Computed values

formula  space group  system  method  remark  highest Γ-point phonon frequency [cm⁻¹]  experiment
Al₃NPAs  No. 44  -  PET-MAD-S 1.6 (machine-learned potential)  without LO-TO splitting  548  -
TaIrSi  No. 216  under uniaxial strain of -4.5% in the [111] direction, other dimensions fixed  PET-MAD-S 1.6 (machine-learned potential)  without LO-TO splitting  347  -
Al2SeSTe  Cc  on the lattice of Ga2SeSTe  r²SCAN  without LO-TO splitting  457  -
Al  R-3m  -  PBEsol  without LO-TO splitting  421  -
B2 iron monosilicide  -  biaxial ε∥ = -2%, (110) plane  CHGNet 0.3.0 (machine-learned potential)  without LO-TO splitting  125  unstrained FeSi (cubic B20, P213): highest zone-centre phonon 436 cm⁻¹ (Raman scattering)
Cs3Li3P2  R-3m  -  r²SCAN  without LO-TO splitting  526  -
Sn₅Ge₂Si₃  No. 44  -  MACE-MPA-0 (machine-learned potential)  without LO-TO splitting  353  -
Ba₂LaTaO₆  No. 148  -  HSE06  without LO-TO splitting  795  -